First-principles data

CAM-B3LYP gives monoclinic Zn<sub>2</sub>MoO<sub>4</sub>(TeO<sub>3</sub>) (space group #4) (single point on the r2SCAN geometry) a calculated minimum direct energy gap of 7.88 eV. HSE06 predicts that monoclinic Na<sub>6</sub>Si<sub>3</sub>OS<sub>8</sub> (space group #14) (single point on the r2SCAN geometry) has a calculated minimum direct energy gap of 4.68 eV. HSE06 gives alpha-indium(I) chloride (space group #198) a calculated minimum direct energy gap of 2.92 eV. QSGW with the vertex predicts that olivine cadmium orthogermanate (single point on the r2SCAN geometry) has a calculated minimum direct energy gap of 4.44 eV. r2SCAN+rVV10 predicts that orthorhombic CsLu<sub>7</sub>S<sub>11</sub> (space group #64) has a calculated minimum direct energy gap of 2.25 eV. HSE06 predicts that bowieite (rhodium(III) sulfide) has a calculated minimum direct energy gap of 1.21 eV. Experiment gives Rh2S3 (Pbcn) a band gap of 0.8 eV (orthorhombic, thermal gap). HSE06, corrected for spin-orbit coupling gives wurtzite MgTe (space group P63mc) a calculated minimum direct energy gap of 3.02 eV. Experiment gives MgTe (P63mc) a band gap of 3.49 eV (β, wurtzite, direct). MS2 predicts that monoclinic Tl<sub>2</sub>Hg<sub>3</sub>S<sub>4</sub> (space group #15) has a calculated minimum direct energy gap of 1.89 eV. rVV10 predicts that wurtzite copper hydride has a calculated minimum direct energy gap of 1.67 eV. r2SCAN0 predicts that cubic SrF2 (space group Fm-3m) (on the r2SCAN structure) has a calculated minimum direct energy gap of 10.25 eV. PBE0 predicts that HoN (space group Fm-3m) (remark: 4f levels left out) has a calculated minimum direct energy gap of 2.00 eV. In the lab, HoN (Fm-3m) shows a smallest direct gap of 1.48 eV (film, optical spectroscopy). B3LYP predicts that Li2PbGeS4 (space group I-42m) has a calculated minimum direct energy gap of 3.37 eV. G0W0 from r2SCAN gives rhombohedral K<sub>3</sub>B<sub>6</sub>O<sub>10</sub>Br (space group #160) (single point on the r2SCAN geometry) a calculated minimum direct energy gap of 8.58 eV. r2SCAN0 gives columbite-type calcium metaniobate (single point on the r2SCAN geometry) a calculated minimum direct energy gap of 6.50 eV. HSEsol predicts that CdI2-type titanium dichloride has a calculated minimum direct energy gap of 2.53 eV. PBEsol gives Li(H2SeO3)(HSeO3) (space group Pc) a calculated minimum direct energy gap of 4.37 eV. In the lab, Li(H2SeO3)(HSeO3) (Pc) shows an optical gap of 4.9 eV (single crystal, 298 K, approximate value, optical absorption edge). HSE06+D3 gives monoclinic copper oxysulfate (space group #12) a calculated minimum direct energy gap of 3.54 eV. HLE17 predicts that zircon-type LuVO4 (space group I41/amd) (on the r2SCAN structure) has a calculated minimum direct energy gap of 3.08 eV. Experiment gives it a band gap of 3.79 eV (normal-incidence reflectance maximum). RPBE predicts that hexagonal Bi<sub>3</sub>(TeO<sub>6</sub>)(BO<sub>3</sub>) (space group #173) has a calculated minimum direct energy gap of 2.86 eV. optB88-vdW gives CsLiSO4 (space group Pnma) a calculated minimum direct energy gap of 5.41 eV. r2SCAN0 gives cubic thallium vanadium sulfide (space group #217) a calculated minimum direct energy gap of 3.80 eV. When it is measured, the band gap is 1.8 eV. r2SCANh predicts that CuSiO3·H2O (space group R-3) has a calculated minimum direct energy gap of 3.44 eV. When it is measured, the band gap is 3.8 eV (rhombohedral dioptase, hexahydrate, powder, 300 K, UV-VIS reflectance). r2SCAN0 predicts that monoclinic sodium antimony disulfide (single point on the r2SCAN geometry) has a calculated minimum direct energy gap of 2.35 eV. Measurements on NaSbS2 (alloy, Fm-3m) find a smallest direct gap of 2.0 eV (film, optical absorption). B3LYP gives trigonal STGS (space group #150) a calculated minimum direct energy gap of 6.04 eV.